Q: What does GGA-PBEsol give for Mn2OsSi (space group Pmmm) (remark: doubtful)?
A: The distance from osmium to the furthest atom in its first coordination sphere is 2.511 Å.

Task: estimate the HSE result for rhombohedral InNaO₂ (space group R3m).
Answer: theoretical bandgap energy 3.4 eV
When InNaO2 (R-3m) is measured, the band gap is 3.85 eV (powder, diffuse reflectance).

Task: estimate the PET-MAD-S 1.6 (machine-learned potential) result for tetragonal CuO (space group P4₂/mmc) (+4.5% biaxial strain in the (100) plane, other dimensions held).
Answer: strain-induced change in total energy 54.19 meV atom⁻¹ and mean in-plane stress σ∥ (positive = tensile) 16.52 GPa

Task: estimate the GGA-PBEsol result for orthorhombic Ga₃InAu₂Ti₂ (space group Fmmm).
Answer: longitudinal sound speed in the polycrystalline material 4.360 km/s, isotropic aggregate VS 2.235 km/s and Debye temperature from elastic constants 293.0 K

Q: What does r²SCAN give for rhombohedral CaSrNBr (space group R3m)?
A: The volume is 22 A^3/atom.

Task: estimate the rVV10 result for orthorhombic TiS₃ (space group Cmcm) (-0.75% biaxial strain in the (010) plane).
Answer: strain-induced change in total energy 1.018 meV atom⁻¹ and mean in-plane stress σ∥ (positive = tensile) -1.142 GPa

Q: What does r²SCAN give for A15 V3Sn (space group Pm-3n) (-0.5% uniaxial strain along [110])?
A: The ρ_calc is 7.506 g/cm3, the average nearest-neighbor distance ⟨dNN⟩ is 2.539 Å, the smallest first-neighbour distance of tin is 2.757 Å, the distance from tin to the furthest atom in its first coordination sphere is 2.760 Å and the mean ε_trans is 0.224 %.

Task: estimate the HSE result for monoclinic YLaO₃ (space group C2/m) (remark: doubtful: the cell and its end members may not have kept one structure).
Answer: formation energy referenced to the C2/m phases of Y₂O₃ and La₂O₃ 27.06 meV atom⁻¹

Q: What does r2SCAN+rVV10 give for GaAl6Sb7 (space group I-4m2)?
A: The volume is 29 A^3/atom.

Task: estimate the GGA-PBEsol result for tetragonal B₂NP (space group P4̄m2).
Answer: isotropic aggregate VS 8.078 km/s and Debye temperature from elastic constants 1294 K

Q: What does vdW-DF-C09 give for cubic Cs₂SCl₆ (space group Fm3̄m) (remark: without LO-TO splitting)?
A: The top zone-centre optical mode is 358 cm-1.

Q: What does GGA-PBEsol give for rhombohedral AlAg₂NaCl₆ (space group R3)?
A: The heat of formation is -1.2 eV per atom.

Q: What does GGA-PBEsol give for orthorhombic In₃Zn₃Ag₃TiZr₂ (space group Cmm2)?
A: The bulk modulus B is 106 GPa.

Q: What does HSE give for cubic Ga₄YSr (space group F4̄3m)?
A: The theoretical bandgap energy is 0.0 eV.

Q: What does r²SCAN give for rhombohedral AlIn₃P₃Sb (space group R3m) (on the lattice of In3AlAs3Sb)?
A: The theoretical bandgap energy is 0.0 eV.

Task: estimate the HSEsol result for Ta4Ni5Ir3 (space group C2/m).
Answer: average DOS within approximately ±0.4 eV of the Fermi level 0.562 states/eV per atom and formation energy referenced to the Cmmm phases of TaIr₂ and TaNi₂ 13.47 meV atom⁻¹

Task: estimate the MACE-MPA-0 (machine-learned potential) result for A15 W (remark: without LO-TO splitting).
Answer: top zone-centre optical mode 186 cm-1

Q: What does r²SCAN give for tetragonal Mo₂LaB₂N (space group I4/mmm)?
A: The heat of formation is -0.6 eV per atom.

Q: What does PBEsol+U give for Be2HgZnTe4 (space group P3m1)?
A: The C13 is 29.40 GPa, the C33 is 116.8 GPa, the C44 is 19.44 GPa, the Poisson's ratio νH in the Hill approximation is 0.294, the longitudinal sound speed in the polycrystalline material is 3.646 km/s and the isotropic aggregate VS is 1.970 km/s.

Task: estimate the CHGNet 0.3.0 (machine-learned potential) result for tetragonal Zn₃AuPt₂ (space group P4/mmm) (at 3 GPa) (remark: doubtful: it relaxed to a cell whose proportions differ from the given one's by over 8%).
Answer: volume 15 A^3/atom

Q: What does r²SCAN give for rhombohedral HfPd₃Se₅ (space group R3)?
A: The volume is 20 A^3/atom.

Task: estimate the HSE result for trigonal AlIn₂N₃ (space group P3̄m1) (-2.4% biaxial strain in the (0001) plane, other dimensions held).
Answer: theoretical bandgap energy 2.6 eV

Task: estimate the HSE result for rhombohedral SnAg₂GeCl₆ (space group R3).
Answer: theoretical bandgap energy 4.4 eV

Q: What does RS-DDH give for rhombohedral Bi₂Te₃ (space group R3̄m)?
A: The theoretical bandgap energy is 0.6 eV.
In the lab, it shows a band gap of 0.17 eV (rhombohedral tetradymite).